At the DFT (PBE) level, a (0 1 0) slab of orthorhombic Ge2RbRu2 (Fddd, No. 70) (5.3 Å film) shows a γ_surf of 0.99 J/m².
At the HSE06@PBE level, a two-dimensional crystal of 3R-MoS2 (2 layers) (remark: doubtful) shows a VBM depth below vacuum of 5.61 eV. As measured, MoS2 (2H monolayer, P63/mmc) has an ionisation energy of 6.02 eV (monolayer, UPS).